Calculated properties

With r²SCAN, we obtain for Hg4SSe2Te in P3m1 an average volume per atom of 30 Å³/atom.
Calculations on InAl3O6 in R3 (+1.5% biaxial strain in the (11-20) plane) with GGA-PBEsol yield an average volume per atom of 10 Å³/atom.
Calculations on CoAl2 in P-3m1 with GGA-PBE yield an average volume per atom of 14 Å³/atom.
With GGA-PBE, we obtain for Hf3ZrO8 in I-42m (+2.4% biaxial strain in the (100) plane) an average volume per atom of 12 Å³/atom.
With GGA-PBE, we obtain for rock-salt SiC in Fm-3m an average volume per atom of 8 Å³/atom. Experiment gives SiC (R3m) a volume of 10.33 Å³/atom (diffraction).
Calculations on SiGe in Pmm2 with GFN1-xTB (tight binding) yield an average volume per atom of 23 Å³/atom.
Calculations on K2Sr3La2O7 in Immm with GGA-PBEsol yield an average volume per atom of 18 Å³/atom.
With r²SCAN, we obtain for Ta3VO10 in Amm2 (-1.6% biaxial strain in the (001) plane) an average volume per atom of 16 Å³/atom.
Calculations on CdP2 (cadmium diphosphide) in I4122 with SevenNet-0 (machine-learned potential) yield an average volume per atom of 23 Å³/atom. Experimentally, CdP2 (Pna21) has a volume of 23.07 Å³/atom (diffraction).
With PET-MAD-S 1.6 (machine-learned potential), we obtain for InGaTe2 in I222 (-1.2% biaxial strain in the (001) plane) an average volume per atom of 31 Å³/atom.
Calculations on ilmenite sodium bismuthate (at 4.5 GPa) with GGA-PBEsol yield an average volume per atom of 14 Å³/atom. Experiment gives NaBiO3 (R-3) at ambient pressure a volume of 14.30 Å³/atom (diffraction).
With LDA, we obtain for TiAl2 in I4/mmm an average volume per atom of 15 Å³/atom. As measured, TiAl2 (Cmmm) has a volume of 16.09 Å³/atom (diffraction).
With LDA, we obtain for Zr2TiSnTe8 in P2/m an average volume per atom of 29 Å³/atom.
With LDA, we obtain for GeSi2 in P-3m1 an average volume per atom of 21 Å³/atom.
Calculations on Ir2CoAl3 in C2/m (-1.2% uniaxial strain along [010]) with SevenNet-0 (machine-learned potential) yield an average volume per atom of 13 Å³/atom.
With PET-MAD-S 1.6 (machine-learned potential), we obtain for HfO2 in P42/nmc (-3.6% biaxial strain in the (100) plane) an average volume per atom of 11 Å³/atom. In the lab, unstrained HfO2 (P21/c) shows a volume of 11.53 Å³/atom (diffraction).